{"compound": "trigonal ScInGaN3(11-20)", "space_group": "P3m1, trigonal", "system": "film 9.5 angstroms in thickness", "method": "DFT (PBEsol)", "CBM depth below vacuum [eV]": 4.40}
{"compound": "monoclinic ordered Ge0.25Si0.75O2", "space_group": "C2, monoclinic", "system": "neutral point defect Va(Si) (site 2 of 2), 24-atom supercell", "method": "DFT (PBEsol)", "net μ_spin per cell [μ_B]": 4, "highest spin magnetic moment among all atomic sites [μ_B]": 0.797}
{"compound": "monoclinic InGa4AlN6(010)", "space_group": "Cm, monoclinic", "system": "film 4.9 angstroms in thickness", "method": "DFT (LDA)", "VBM depth below vacuum [eV]": 5.89}
{"compound": "triclinic manganese disulfide", "space_group": "P-1, triclinic", "method": "r2SCAN+D3(BJ)", "remark": "doubtful", "m_e* [m₀]": 4.60}
{"compound": "monoclinic Ge5Si9", "space_group": "C2, monoclinic", "system": "neutral point defect Va(Ge) (site 1 of 3), 28-atom supercell, Si-rich conditions", "method": "DFT (PBE)", "formation enthalpy [eV]": 3.54}
{"compound": "tetragonal gallium bismuthide(001)", "space_group": "P4/nmm, tetragonal", "system": "film 14.1 angstroms in thickness", "method": "DFT (PBE)", "computed energy gap [eV]": 0.00}
{"compound": "Ti", "space_group": "P6/mmm", "method": "DFT (PBEsol)", "mean atomic volume [Å^3/atom]": 16.4, "observed": "Ti (P63/mmc): volume 17.64 Å³/atom (diffraction)"}
{"compound": "AuAgIn", "space_group": "R3m", "system": "(11-20) surface, 4.7 Å film", "method": "DFT (r2SCAN)", "workfunction [eV]": 4.66}